Computed values

[r2SCAN+D3] L10 iron platinum (P4/mmm, tetragonal): net magnetization = 1.77 μB per atom; vs observed: net moment 1.7 μB/atom
[PBE+D3] spinel Yb2CdS4: volume per atom = 24.1 A^3/atom; vs observed: volume 24.24 Å³/atom (diffraction)
[MACE-MPA-0 (a learned potential that was trained on PBE), at its own relaxed structure and not DFT's] wurtzite InN (P63mc): volume per atom = 16.2 A^3/atom; vs observed: volume 15.39 Å³/atom (diffraction)
[r2SCAN0] Ba3ThSe7 (Imm2, orthorhombic): length of lattice vector a = 5.842 Å, lattice constant b = 12.546 Å, unit cell dimension c = 9.594 Å
[r2SCAN+D3] HgF2 (Fm-3m): volume per atom = 14.1 A^3/atom; vs observed: volume 14.17 Å³/atom (diffraction)
[r2SCAN+rVV10] zinc-blende InAs (F-43m): elastic stiffness c33 = 84.5 GPa, elastic stiffness c44 = 38.5 GPa, elastic stiffness c66 = 38.5 GPa; vs observed: C44 39.5 GPa (single crystal, 293 K, ultrasonic)
[PET-OMat, harmonic, on a structure that the potential relaxed and DFT didn't] ilmenite magnesium titanate (remark: without LO-TO splitting): highest optical phonon frequency at Γ = 689 cm^-1; vs observed: highest zone-centre phonon 714 cm⁻¹ (powder, 293 K, Raman spectroscopy)
[LDA] CuCrO2 (cuprous chromite) (R-3m, rhombohedral): μ_spin(Cr) = 2.01 Bohr magnetons; vs observed: ordered moment 2.8 μB (single crystal, for Cr, 5 K, neutron diffraction)
[r2SCAN+D4] Ba4Ru3O10 (Cmce): bulk modulus = 111 GPa; vs observed: bulk modulus 113.3 GPa (X-ray diffraction to 5.4 GPa)
[PBEsol] MnPSe3 (manganese phosphorus triselenide) (R-3, rhombohedral): heat of formation = -0.20 eV atom⁻¹
[MACE-MPA-0 (a learned potential that was trained on PBE), at its own relaxed structure and not DFT's] Re2Al (I4/mmm, tetragonal): volume per atom = 14.3 A^3/atom
[vdW-DF3-opt2] tolbachite (copper(II) chloride): length of lattice vector a = 6.871 Å, lattice constant b = 3.294 Å, unit cell dimension c = 6.592 Å, unit-cell angle β = 121.05 deg; vs observed: a = 6.897, b = 3.296, c = 6.816 Å (monoclinic layered, 293 K, x-ray powder diffraction, on the paper's own axes)